Calculated properties

hybrid DFT (HSE06) gives AgAuSnTe$_3$ (Cc) a volume of 33.3 Å³/atom. DFT (r2SCAN) predicts that V$_5$O$_4$(PO$_4$)$_2$ (P$\bar{1}$) has a largest atomic moment of 1.62 μB, a magnetisation of 0.00 T and a lead of parallel spins over the best other order of -86 meV per magnetic atom. DFT (PBEsol) predicts that Ti$_2$Te (C2/m) has a formation energy of -0.53 eV/atom. DFT (PBE) gives lithium hexafluoroantimonate(V) (P$\bar{3}$1c) a volume of 14.1 Å³/atom. r2SCAN+rVV10 predicts that BaMg$_4$SiAs$_2$ (R$\bar{3}$m) has a formation energy of -0.80 eV/atom. DFT (r2SCAN) gives NaLi$_6$NbO$_6$ (R$\bar{3}$m) a net magnetic moment of 0.00 μB/atom. r2SCAN+U+rVV10 gives MnSbF8 (P-1) a density of 3.90 g/cm³ and an energy above competing phases of -1 meV/atom. As measured, MnWO4 (P2/c) has a formation enthalpy of -1305 kJ/mol (monoclinic, 298 K). hybrid DFT (HSE06) predicts that hübnerite (manganese(II) tungstate) has a formation energy of -2.16 eV/atom. DFT (r2SCAN) gives CuFeCl$_4$ (P$\bar{4}$2c) a net magnetic moment of 0.00 μB/atom. r2SCAN+rVV10 predicts that LiAg3Te2 (P-1) has a shear modulus of 15 GPa and a Young's modulus of 41 GPa. hybrid DFT (HSE06) gives terbium orthoniobate (C2/m) (remark: 4f levels left out) a calculated least direct gap of 5.47 eV. DFT (r2SCAN) predicts that Lu$_3$Ir$_2$ (R$\bar{3}$) has a formation energy of -0.91 eV/atom. PBEsol+DMFT at 600 K predicts that AlCr$_2$SeCl$_7$ (Cm) (double counting: following, kelvin: 600) has a magnetic ions' share of the states at the poorer edge of the gap by DMFT, taken as 0 if there is no gap or a wide band sets it of 62 % and a mean lasting moment of the Cr atoms by DMFT of 3.1 μB. DFT (r2SCAN) gives PdCuZn$_2$ (Fm$\bar{3}$m) a volume of 13.3 Å³/atom. When TeOF2 (P21) is measured, the volume is 15.07 Å³/atom (diffraction). r2SCAN+D4 predicts that TeOF$_2$ (Pca2$_1$) has a volume of 16.2 Å³/atom. In the lab, KMoF6 (P-4c2) shows a formation enthalpy of -2075 kJ/mol, or -2.688 eV/atom (298 K, alkaline hypochlorite hydrolysis calorimetry). r2SCAN+U gives KMoF6 (Immm) a formation energy of -2.83 eV/atom. hybrid DFT (HSE06) predicts that Cs$_3$Y$_2$PdSb$_3$ (Pmmn) has a calculated least direct gap of 1.39 eV. r2SCAN+rVV10 predicts that La$_2$C (P$\bar{3}$m1) has a net magnetic moment of 0.00 μB/atom. DFT (PBE) predicts that Nd$_3$CoNi$_2$Ga$_3$ (P$\bar{6}$) has a bulk modulus of 82 GPa. hybrid DFT (HSE06) gives Rb2NaAu3Bi2 (P2/m) a calculated band gap of 1.01 eV. DFT (r2SCAN) predicts that Nb2Rh4ZnGa (P4/mmm) has a formation energy of -0.56 eV/atom. r2SCAN+U gives cobalt sesquioxide (Pbcn) a bulk modulus of 280 GPa. DFT (r2SCAN) predicts that Cr$_3$O$_4$(OH)$_2$ (Cm) has a volume of 8.6 Å³/atom. DFT (r2SCAN) gives PtCu3Zn4 (I4/mmm) a density of 10.38 g/cm³, an energy above competing phases of 12 meV/atom, a cohesive energy of 3.15 eV/atom and a states at Fermi level of 0.24 per eV per atom. r2SCAN+rVV10 gives NaBe$_2$AlTe$_4$ (Pc) a calculated band gap of 2.16 eV. DFT (r2SCAN) gives strontium hafnium oxide (R$\bar{3}$) a volume of 14.8 Å³/atom. As measured, KCu2Se2 (Fmmm) has a volume of 21.91 Å³/atom (diffraction). rev-vdW-DF2 gives KCu$_2$Se$_2$ (I4/mmm) a volume of 21.2 Å³/atom. DFT (r2SCAN) gives ThSiSe (I4/mmm) a formation energy of -1.35 eV/atom. DFT (r2SCAN) predicts that double perovskite Ba$_2$YReO$_6$ has a formation energy of -2.93 eV/atom. r2SCAN+rVV10 gives alpha-PbO2-type stannic oxide a net magnetic moment of 0.00 μB/atom. As measured, Cs2AgSbBr6 (Fm-3m) has a band gap of 1.64 eV (double perovskite, indirect). HSEsol gives Cs2AgSbBr6 double perovskite (Fm-3m) a calculated band gap of 1.40 eV. hybrid DFT (HSE06) gives Na$_2$CdSe$_2$ (C2/m) a calculated least direct gap of 2.11 eV and a density of 3.94 g/cm³.